Formula & Symmetry & Theory & Bulk modulus [GPa] & measured \\
\hline
ThNbC₂ & No. 166 & DFT-r2SCAN & 206 & - \\
FeGa₈Sn₇F₄₀ & No. 5 & DFT-r2SCAN & 24 & - \\
Co3Pt7 & P4/mmm & r2SCAN+rVV10 & 258 & - \\
Bi₄Sb₃Te & No. 6 & r2SCAN+rVV10 & 39 & - \\
HfSb & No. 198 & DFT-r2SCAN & 117 & - \\
Ir₂OsTe₈ & No. 2 & r2SCAN+rVV10 & 88 & - \\
Cu₆ZnAl₆ & No. 71 & DFT-r2SCAN & 120 & - \\
La₅Te₃ & No. 62 & DFT-r2SCAN & 51 & - \\
Cr3MnAl2 & P4mm & DFT-r2SCAN & 93 & - \\
HgSnSbAs & No. 9 & r2SCAN+rVV10 & 51 & - \\
La₈Hf₁₅Ir₁₆Au & No. 115 & DFT-r2SCAN & 136 & - \\
Zr₅InPb₃ & No. 193 & DFT-r2SCAN & 104 & - \\
Ba₂Sr₂Au₃ & No. 199 & r2SCAN+rVV10 & 31 & - \\
Cs₂In₇Sb & No. 99 & r2SCAN+rVV10 & 31 & - \\
GdNiRh & No. 74 & DFT-r2SCAN & 143 & - \\
LaPt5 & P6/mmm & DFT-r2SCAN & 195 & - \\
DyMn₂O₅ & No. 55 & r2SCAN+U & 179 & - \\
Fe₂Ga₅ & No. 127 & DFT-r2SCAN & 100 & - \\
Bi₃Ga₅O₁₂ & No. 230 & DFT-r2SCAN & 163 & - \\
La₁₇CrSn₆O₃₆ & No. 1 & DFT-r2SCAN & 77 & - \\
Sr7V4Te12O41 & P-1 & DFT-r2SCAN & 40 & - \\
MgIn2Te4 & I-4 & DFT-r2SCAN & 25 & - \\
Bi3In4S10 & P-1 & r2SCAN+rVV10 & 54 & - \\
Hf₂CoP & No. 11 & DFT-r2SCAN & 174 & - \\
2H-CuScO₂ & No. 194 & DFT-PBEsol & 149 & - \\
GdCuS₂ & No. 14 & r2SCAN+rVV10 & 88 & - \\
Dy₃Cu₆Sn₅ & No. 71 & r2SCAN+rVV10 & 100 & - \\
CdInCrS₄ & No. 74 & r2SCAN+rVV10 & 82 & - \\
Fe₃Ni₆Zn & No. 11 & DFT-r2SCAN & 190 & - \\
OsZn₁₅Sn₁₆Sb₃₂ & No. 81 & DFT-PBEsol & 47 & - \\
CsI₃ & No. 62 & r2SCAN+rVV10 & 11 & bulk modulus 5.6 GPa (high-pressure X-ray diffraction) \\
Ba₈Zn₇Rh(CO₃)₈F₁₆ & No. 6 & DFT-r2SCAN & 69 & - \\